DFT results

Compound & Space group & Functional & Remark & Result & expt. \\
\hline
calcite-type iron(III) borate & R-3c & vdW-DF3-opt2 & - & local spin moment on Fe 3.65 μ_B & ordered moment 4.7 μB (for Fe, at 77 K) \\
CdCl2-type iron dichloride & - & vdW-DF2 & - & local spin moment on Fe 3.50 μ_B & ordered moment 4.4 μB (hexagonal, for Fe, neutron diffraction) \\
orthoferrite SmFeO3 & Pnma & PBE+D3 & 4f moments left out & local spin moment on Fe 3.52 μ_B & ordered moment 3.692 μB (single crystal, for Fe, single-crystal neutron diffraction at 300 K) \\
filled skutterudite Fe$_{4}$PrP$_{12}$ & - & DFT-PBEsol & 4f moments left out & local spin moment on Fe 0.00 μ_B & - \\
rutile iron difluoride & - & revPBE+D3 & D3 may have made this false & local spin moment on Fe 3.32 μ_B & ordered moment 4.05 μB (rutile, powder, for Fe, neutron diffraction) \\
perovskite erbium ferrite & - & DFT-PBEsol & 4f moments left out & local spin moment on Fe 3.42 μ_B & ordered moment 4.62 μB (orthorhombic perovskite, powder, for Fe, neutron diffraction) \\
marcasite-type FeSe2 & Pnnm & r2SCAN+rVV10 & - & local spin moment on Fe 0.00 μ_B & - \\
FeLa$_{4}$Sb$_{2}$S$_{10}$ & Pbcm & revPBE+D3 & - & local spin moment on Fe 2.92 μ_B & - \\
DyFeO3 & Pnma & revPBE+D3 & 4f moments left out & local spin moment on Fe 3.54 μ_B & - \\
copper iron disulfide & I-42d & r2SCAN0 & - & local spin moment on Fe 3.82 μ_B & ordered moment 3.57 μB (for Fe, at 4.2 K, by neutron diffraction, on a powdered natural specimen) \\
GaMnFe$_{2}$ & Fm-3m & DFT-PBE & - & local spin moment on Fe 0.00 μ_B; local spin moment on Mn 2.30 μ_B & - \\
alpha-bismuth iron oxide & - & PBE0 & - & local spin moment on Fe 3.93 μ_B & ordered moment 3.9 μB (for Fe, give or take 0.2, including the spin that spreads onto neighbouring oxygen, at 5 K, by inelastic neutron scattering, on a single crystal) \\
strontium iron arsenide & I4/mmm & revPBE+D3 & - & local spin moment on Fe 1.70 μ_B & ordered moment 0.94 μB (for Fe) \\
Y3Fe5O12 & Ia-3d & BLYP & - & local spin moment on Fe 3.55 μ_B & ordered moment 3.75 μB (garnet, for Fe, octahedral (a) site, polarized neutron diffraction) \\
Al$_{2}$Fe$_{3}$Si$_{3}$O$_{12}$ & Ia-3d & rev-vdW-DF2 & - & local spin moment on Fe 3.45 μ_B & - \\
Fe$_{4}$Bi$_{2}$O$_{9}$ & Pbam & rVV10 & - & local spin moment on Fe 3.44 μ_B; local spin moment on O 0.32 μ_B & ordered moment 3.52 μB (single crystal, for Fe, 15 K, single-crystal neutron diffraction) \\
iron(II) pyroborate & P-1 & revPBE & - & local spin moment on Fe 3.38 μ_B & - \\
double perovskite Cs2NaFeCl6 & Fm-3m & BLYP & - & local spin moment on Fe 3.85 μ_B & ordered moment 3.4 μB (for Fe, 1.5 K, neutron powder diffraction) \\
cementite (Fe3C) & Pnma & PBE+D3 & - & local spin moment on Fe 1.81 μ_B & - \\
FePb$_{4}$Sb$_{6}$S$_{14}$ & P2$_{1}$/c & hybrid DFT (HSE06) & - & local spin moment on Fe 3.50 μ_B & - \\
Fe2P & P-62m & DFT-PBE & - & local spin moment on Fe 2.19 μ_B & ordered moment 0.92 μB (single crystal, for Fe, 77 K, polarized neutron diffraction at liquid-nitrogen temperature) \\
filled skutterudite Fe$_{4}$LaSb$_{12}$ & - & PBE+U & - & local spin moment on Fe 2.35 μ_B & - \\
iron diiodide & P-3m1 & r2SCAN+rVV10 & - & local spin moment on Fe 3.52 μ_B & ordered moment 3.7 μB (for Fe) \\
Fe$_{2}$Ge$_{3}$ & P-4c2 & BLYP & - & local spin moment on Fe 0.89 μ_B & - \\